DFT results

Ge2N2O in Cmc21, #36, uniaxial strain ∥ [010]: -1% by r2SCAN → ε_s 7.1
CdCoNiPb in F-43m, on the lattice of CdRhNiPb by r2SCAN (remark: without LO-TO splitting) → highest Γ-point phonon frequency 155 cm^-1
Mg2NiAu in Fm-3m, #225 by r2SCAN → average volume per atom 15.5 Å³ per atom
CdZn2S3 in Imm2, #44 by M06-2X → theoretical direct band gap 5.420 eV
BaSrNi4 in Immm, #71 by PET-OMat-S (machine-learned potential) → average volume per atom 21.2 Å³ per atom
NaZnCl3 in R-3, #148 by HSE06 (remark: without LO-TO splitting) → highest Γ-point phonon frequency 254 cm^-1
chalcopyrite ZnGeAs2, +3.6% biaxial strain parallel to (110), zero out-of-plane strain by GW (G0W0@HSE06) → theoretical direct band gap 0.711 eV [measured: unstrained ZnGeAs2 (chalcopyrite, I-42d): band gap 1.15 eV (300 K)]
As2SSe2 in R-3m, #166, biaxially strained by -3% in the (0001) plane by HSE06+D3(BJ) → average volume per atom 19.9 Å³ per atom
MgZnSn2As4 in I-4, +2% biaxial strain in the (100) plane by PET-OMat-S (machine-learned potential) → strain energy E_s 4.352 meV per atom, mean in-plane stress σ_∥ (positive = tensile) 1.232 GPa
Pb3MgSe2Te2 in R3m, #160 by GFN1-xTB (tight binding) (remark: without LO-TO splitting) → highest Γ-point phonon frequency 222 cm^-1
Hf2NbAl in P4/mmm, #123 by SCAN+rVV10 → ΔE_f -0.22 eV atom⁻¹
Sn4GeSi3 in R3m, +6.75% shear strain between [1-100] and [0001] by r2SCAN → lowest q = 0 optical phonon frequency ν_opt (minus sign if imaginary) 29.89 cm^-1
Mg6SSe2Te3 in Pm, #6, biaxially strained by +2.4% in the (100) plane by r2SCAN → lattice parameter a 7.356 Å, lattice parameter b 4.462 Å, c-axis lattice parameter 10.89 Å, ρ 3.341 g/cm^3, mean nearest-neighbour distance 2.613 Å, shortest S nearest-neighbour distance 2.511 Å
BaInN in P4/nmm, #129 by PBEsol → lowest q = 0 optical phonon frequency ν_opt (minus sign if imaginary) 60.12 cm^-1
TiPdSn in P63/mmc, #194 by PBEsol → density of electronic states g(E) within roughly 0.2 eV on either side of the Fermi level 0.872 states/eV per atom, directionally averaged bare plasma frequency 4.275 eV, intraband plasma energy for polarisation parallel to the basal plane 2.812 eV, c-axis unscreened plasma energy 6.245 eV, ⟨ρλ⟩ (orientational average) 10.15 10⁻¹⁶ Ω m², (ρλ)_ab 21.93 10⁻¹⁶ Ω m²
Ba2TiNbO6 in Fm-3m, #225 by LDA → density of electronic states g(E) within roughly 0.2 eV on either side of the Fermi level 0.214 states/eV per atom
ZrTi2O6 in Cm by MACE-MPA-0 (machine-learned potential) → ΔE_f -3.28 eV atom⁻¹
GaSb3SeTe5 in Pm, #6 by LDA → theoretical bandgap 0.00 eV
MgLa2TiO6 in R-3 by MACE-MPA-0+D3(BJ) (machine-learned potential) → ΔE_f -3.52 eV atom⁻¹
CuAl in P4/mmm, #123 by BEEF-vdW → lowest q = 0 optical phonon frequency ν_opt (minus sign if imaginary) 222.4 cm^-1
Ca2RhN2 in I4/mmm by PBEsol (remark: without LO-TO splitting) → highest Γ-point phonon frequency 746 cm^-1
InGa4As2Sb3 in Imm2, #44, +2% biaxial strain parallel to (001), zero out-of-plane strain by LDA → strain energy E_s 8.433 meV per atom, mean in-plane stress σ_∥ (positive = tensile) 2.425 GPa
Hf3Mn2Pd in P4/mmm, #123 by r2SCAN → lattice parameter a 3.196 Å, c-axis lattice parameter 9.601 Å, ρ 12.73 g/cm^3, mean nearest-neighbour distance 2.720 Å
K2ScBO4 in I-4, #82 by AM05 → reciprocal of the direction-averaged inverse hole effective mass 2.110 m_e
hcp Ir, biaxially strained by +2.4% in the (11-20) plane by r2SCAN+SOC → density of electronic states g(E) within roughly 0.2 eV on either side of the Fermi level 1.211 states/eV per atom, mean carrier speed at the Fermi energy 4.817 10⁵ m/s
NbIrSn in F-43m, #216 by PBEsol (remark: doubtful) → reciprocal of the direction-averaged inverse hole effective mass 0.381 m_e
AgNCO in P21/m, #11, -4.5% strain along the [100] axis, no transverse cell relaxation by r2SCAN+D3(BJ) (remark: without LO-TO splitting) → highest Γ-point phonon frequency 2255 cm^-1 [measured: unstrained AgNCO (P21/m): highest zone-centre phonon 2152 cm⁻¹ (powder, FT-IR absorption)]
Ba2CuZnAl2 in P-6m2, #187 by LDA+SOC → density of electronic states g(E) within roughly 0.2 eV on either side of the Fermi level 0.977 states/eV per atom
K2BrI in R-3m, #166 by RS-DDH → theoretical bandgap 6.22 eV
AgAsF4 in P4/mmm, #123 by r2SCAN (remark: doubtful) → reciprocal of the direction-averaged inverse hole effective mass 6.540 m_e
SrSnV2O8 in P-3m1, #164, biaxially strained by -3% in the (11-20) plane by r2SCAN → lattice parameter a 5.478 Å, c-axis lattice parameter 6.668 Å, ρ 4.070 g/cm^3, mean nearest-neighbour distance 1.787 Å, shortest O nearest-neighbour distance 1.629 Å, maximum distance from O to its first-shell neighbors 1.732 Å
spinel Fe2PbO4 by HSE06 (remark: not the ground state) → net magnetic moment μ 1.43 μ_B/atom